Simulation summary

Within r2SCAN+rVV10, CdI2-type tin diselenide is found to have a calculated band-gap energy of 0.90 eV. In experiments on it, the band gap is 1.02 eV.
FeOCl-type zirconium nitride chloride was studied in r2SCAN+D4, where its E_f equals -2.14 eV atom⁻¹.
c-boron nitride was studied in a fit to the RPA's screening (on r2SCAN's bands), where its screening wavenumber equals 1.65 Å⁻¹.
Within DFT (r2SCAN), rhombohedral Ba2NbSbO6 (space group R3) is found to have a volumetric mass density of 5.92 g/cc, an energy above the convex hull of competing phases of 105 meV atom⁻¹ and an energy of cohesion of 5.69 eV atom⁻¹.
Within r2SCAN+rVV10, orthorhombic Tl3InCl4 (space group Pmmn) is found to have a frequency of the lowest-lying optical mode of 9 cm-1 and a wavenumber of the highest vibrational mode at the Brillouin zone center with TO–LO splitting of 208 cm-1.
Within DFT (PBEsol), fluorite-type rhodium dihydride is found to have a volume of 6.7 A^3/atom.
Within DFT (r2SCAN), tetragonal magnesium orthosilicate (Mg2SiO4) (space group I4/mmm) is found to have a CBM effective mass of 0.44 mₑ.
tetragonal Ti5SiSb2 (space group I4/mcm) was studied in DFT (r2SCAN), where its rms Fermi velocity equals 2.24 10⁵ m/s.
Within HSE06+D3, monoclinic AsSCl (space group P21/c) is found to have a volume of 23.9 A^3/atom.
Within DFT (PBEsol), trigonal Pd3ZnIn2 (space group P-3m1) is found to have a volumetric mass density of 10.59 g/cc and a total DOS at the Fermi energy of 0.35 per eV per atom.
Within r2SCAN+rVV10, trigonal CuAl2Se3Br2 (space group P-3m1) is found to have a net spin moment of 0.00 μB per atom.
Within DFT (r2SCAN), Li2PdH (space group R-3m) is found to have a net spin moment of 0.00 μB per atom.
NiCuSn2 (space group P63/mmc) was studied in DFT (r2SCAN), where its phonon-limited resistivity along the most conductive direction at 300 K equals 6.88 micro-ohm cm, its resistivity anisotropy ρ_max/ρ_min equals 2.07, its phonon-limited resistivity at 77 K from the Ziman formula (r2SCAN) equals 1.40 micro-ohm cm, its temperature coefficient of the phonon-limited resistivity at 300 K in r2SCAN equals 0.36 % per K, its Drude relaxation time at 300 K (r2SCAN) equals 19.3 fs and its Drude plasma frequency calculated with r2SCAN equals 5.52 eV.
Within DFT (r2SCAN), triclinic Sb3AsO6 (space group P-1) is found to have an E_f of -1.36 eV atom⁻¹.
YNbO4 (space group I41/amd) was studied in hybrid DFT (HSE06), where its calculated E_g^dir equals 5.77 eV, its volumetric mass density equals 4.69 g/cc and its energy above the convex hull of competing phases equals 98 meV atom⁻¹. Experiment gives YNbO4 (C2/c) a band gap of 4.1 eV. Experiment gives YNbO4 (β-fergusonite, C2/c) a density of 5.57 g/cm³ (calculated from cell).
Within r2SCAN+rVV10, tetragonal Th2SbN2 (space group I4/mmm) is found to have a volume of 22.5 A^3/atom. In experiments on it, the volume is 22.25 Å³/atom (diffraction).
Within DFT (r2SCAN), orthorhombic CaRhAs (space group Pnma) is found to have a bandwidth of hyperbolic dispersion of 0.00 eV, a CIE 1976 a,b chroma of 6, a L* of 66, an a* of 6, a b* of 2 and a plasma energy (minimum over polarisation directions) of 2.03 eV.
tetragonal K3SrNiGe (space group P4/nmm) was studied in r2SCAN, for the best-conducting or the mean polarisation, where its lowest plasmon resonance energy (max-conductivity or avg. polarization) equals 3.71 eV.
trigonal PbBiTe (space group P3m1) (compare: mixture) was studied in DFT (PBE), where its V_atom (PBE) equals 34.39 A^3/atom and its ΔE_f (PBE) equals 0.012 eV atom⁻¹.
Within DFT (r2SCAN), orthorhombic Ba2PN3 (space group Cmcm) (remark: without LO-TO splitting) is found to have an ω_max(Γ) of 952 cm-1.
rhombohedral TlTaF6 (space group R-3) was studied in DFT (r2SCAN), where its E_f equals -3.20 eV atom⁻¹.
Within DFT (r2SCAN), sulvanite-type copper tantalum telluride is found to have a CBM effective mass of 1.06 mₑ.
Within rev-vdW-DF2, orthorhombic barium bromide is found to have a volume of 33.6 A^3/atom. As measured, it has a volume of 33.90 Å³/atom (diffraction).
cubic CaYPtZn (space group F-43m) was studied in DFT (PBEsol), where its E_f equals -0.65 eV atom⁻¹.